First-principles data

[r2SCAN] Mg₂AgZn₂ intermetallic in C2/c: interband contribution to ε_2 at 3 eV = 7.7, interband contribution to ε_2 at 5 eV = 1.7
[r2SCAN] ReO2 in Pbcn: B_0 = 293 GPa
[r2SCAN] Ta3WMo4 in P4/mmm: hyperbolic window width = 0.00 eV, average interband contribution to Im(ε) in the 800–2500 nm range = 31
[r2SCAN] Sr4Th3PuN8 in R-3m: V/N = 17.9 Å³/atom
[r2SCAN] PdCuZn intermetallic in I4mm: electric field gradient (EFG) V_zz at palladium nuclei = 1.32 ×10²¹ V/m², EFG asymmetry parameter η at the Pd site = 0.00, Pd NQCC (absolute value) = 21.1 MHz, highest zero-field quadrupole resonance frequency of the Pd nuclei = 6.34 MHz, electric field gradient (EFG) V_zz at copper nuclei = -0.88 ×10²¹ V/m², EFG asymmetry parameter η at the Cu site = 0.00
[r2SCAN] ScZrIn3 in P21/c: Zr NQCC (absolute value) = 18.3 MHz, highest zero-field quadrupole resonance frequency of the Zr nuclei = 5.43 MHz
[r2SCAN+rVV10] cesium silver bromide (CsAgBr₂) in P4/nmm: V/N = 34.6 Å³/atom; vs experimental value: CsAgBr2 (Cmcm): volume 33.86 Å³/atom (diffraction)
[r2SCAN] CaLaIn₂ intermetallic in P4/mmm: lightness in the CIE L*a*b* color space = 83, colour parameter a* = 1, yellowness (b*) = 0.00, C*_ab = 1